MEAM (force field) gives β-SiC (+4.5% [001]/[110] shear strain) an energy relative to the unstrained cell of 8.882 meV/atom and a shear stress of 6.117 GPa. PBEsol gives Sc2GaAlO6 (space group P-6m2) (-1.2% biaxial strain in the (11-20) plane) an energy relative to the unstrained cell of 3.182 meV/atom and a mean in-plane stress, positive in tension of -3.712 GPa. PBEsol gives ordered Sc<sub>0.5</sub>Ga<sub>0.5</sub>N (space group P4/mmm) a shear modulus (Hill average) of 142.6 GPa, a Young's modulus (Hill average) of 348.1 GPa, an elastic constant C11 of 430.7 GPa, an elastic constant C12 of 69.11 GPa, an elastic constant C13 of 132.5 GPa and an elastic constant C33 of 342.0 GPa. PBEsol predicts that ordered Sn<sub>0.25</sub>Ge<sub>0.125</sub>Si<sub>0.625</sub> (space group Cm) (+1% [100] uniaxial strain) has an energy relative to the unstrained cell of 0.719 meV/atom and a uniaxial stress, positive in tension of 1.036 GPa. HSE06@PBE predicts that Ga6AlAs6Sb (space group Cm) (-1.6% biaxial strain in the (001) plane) has a theoretical band gap of 1.07 eV. PBEsol gives ordered Sn<sub>0.25</sub>Ge<sub>0.5</sub>Si<sub>0.25</sub>O<sub>2</sub> (space group C2/m) a lattice constant a of 8.794 Å, a lattice constant b of 5.870 Å, a lattice constant c of 4.483 Å, a density of 6.029 g/cm³, a mean distance to the nearest neighbour of 1.845 Å and a β of the conventional cell of 90.98 °. PW91 gives cubic PbZrO<sub>3</sub> (space group Pm-3m) (remark: doubtful) a hole mass (harmonic mean over directions) of 1.447 m_e. PBE gives Fe2PtNi (space group Cmmm) (remark: without LO-TO splitting) a highest zone-center phonon of 273 cm⁻¹. PBEsol gives wurtzite GaN (space group P63mc) (+2% uniaxial strain along [0001], other dimensions held) a static dielectric constant of 10.8. Experimentally, unstrained GaN (P63mc) has a static permittivity of 8.9 (300 K). r2SCAN gives wurtzite LiBr (space group P6<sub>3</sub>mc) a bulk modulus of 21 GPa. Measurements on LiBr (NaCl structure, Fm-3m) find a bulk modulus of 24.27 GPa (Murnaghan fit to 45 kbar, piston displacement compression). WC predicts that SrAl<sub>2</sub>ZrO<sub>6</sub> (space group R32) (P = 12 GPa) has an electron effective mass of 1.39 electron masses. r²SCAN+D3(BJ) predicts that ordered Sn<sub>0.5</sub>Ge<sub>0.5</sub>Se<sub>2</sub> (space group P-3m1) (+2.4% [0001] uniaxial strain) has an energy relative to the unstrained cell of 0.938 meV/atom and a uniaxial stress, positive in tension of 0.590 GPa. PBE predicts that ordered Al<sub>0.5</sub>Ga<sub>0.5</sub>P<sub>0.75</sub>As<sub>0.25</sub> (space group Pm) (P = 1 GPa) has a volume of 21.5 Å³ per atom. r2SCAN predicts that Fe<sub>3</sub>Si (space group Fm-3m) has a density of states within about 0.2 eV of the Fermi level of 0.668 states/eV per atom, a mean Fermi velocity of 4.213 10⁵ m/s, a spin polarisation near the Fermi level of -28.29 % and a largest spin moment on one atom of 2.607 μB. As measured, Fe3Si (Fm-3m) has an ordered moment of 1.35 μB (DO3 ordered, for Fe, polarized neutron diffraction). PBE predicts that a two-dimensional (2D) nanosheet of ZrPb<sub>3</sub>S<sub>8</sub> (remark: doubtful: the gap is so narrow that the bands may be crossed or inverted) has a theoretical smallest direct gap of 0.507 eV. GLLB-SC gives ordered LiTa<sub>0.5</sub>Nb<sub>0.5</sub>O<sub>3</sub> (space group R3) (+2% biaxial strain in (0001), no Poisson relaxation) (remark: doubtful: differences from other cells or methods may come from unequal k-meshes, smearings or other settings) an electron effective mass of 1.55 electron masses. PBE+D3(BJ) predicts that ordered GeS<sub>0.6</sub>Se<sub>1.4</sub> (space group Cm) (same cell size and shape as Sn<sub>5</sub>S<sub>3</sub>Se<sub>7</sub>) has a mean distance to the nearest neighbour of 2.572 Å and a mean distance from the Ge site to its 6 nearest neighbours of 2.608 Å. rigid-ion Morse (force field) predicts that ScAlO<sub>3</sub> (space group R3c) (biaxial ε<sub>∥</sub> = -1.5%, (0001) plane) has a volume of 9.9 Å³ per atom. As measured, unstrained ScAlO3 (Pnma) has a volume of 9.30 Å³/atom (283 K, diffraction). PBE gives ordered GaP<sub>0.25</sub>As<sub>0.75</sub> (space group P3m1) (P = 6 GPa) a hole mass (harmonic mean over directions) of 0.158 m_e. r2SCAN predicts that a 2D slab of Ga3TeSeS (remark: doubtful) has a hole mass (harmonic mean over directions) of 3.845 m_e. PBEsol gives PdPtNi<sub>2</sub> (space group P2/m) (same cell size and shape as CoPtNi<sub>2</sub>) a density of states within about 0.2 eV of the Fermi level of 1.449 states/eV per atom, a mean Fermi velocity of 2.768 10⁵ m/s, a spin polarisation near the Fermi level of -61.40 % and a largest spin moment on one atom of 0.757 μB. rVV10 gives In<sub>6</sub>P<sub>4</sub>SbAs (space group Cm) (remark: doubtful: it includes the strain energy of another functional's geometry) a formation energy of -0.15 eV per atom. PBE predicts that YSe (space group Fm-3m) (same cell size and shape as YS) has a mean distance to the nearest neighbour of 2.764 Å and a mean distance from the Se site to its 6 nearest neighbours of 2.764 Å. LDA gives a two-dimensional (2D) nanosheet of ordered Sb<sub>2</sub>Se<sub>1.5</sub>Te<sub>1.25</sub>S<sub>0.25</sub> (under an in-plane biaxial strain of +2%) (remark: doubtful) a hole mass (harmonic mean over directions) of 0.269 m_e.